DFT results

compound; space group; case; theory; mean atomic volume [Å3/atom]; measured
CrGe₂O₆; P4₂/mnm; -; r²SCAN+U; 9.4; -
La3InC; Pm-3m; -; r2SCAN; 29.0; -
MDH; Pmn2₁; -; PBE; 8.0; Mg(OH)2 (P-3m1): volume 8.15 Å³/atom (diffraction)
B2 nickel beryllide; -; NSP calculation; r2SCAN; 8.7; -
NaRh₆Si₃B; P6̄m2; -; r2SCAN; 13.6; -
CsFe2P5O16; Pc; -; r²SCAN+U; 14.2; -
Ni3O3(OH); Imma; -; r²SCAN+U; 8.9; -
nickel cobalt oxide; Imma; -; r²SCAN+U; 9.7; -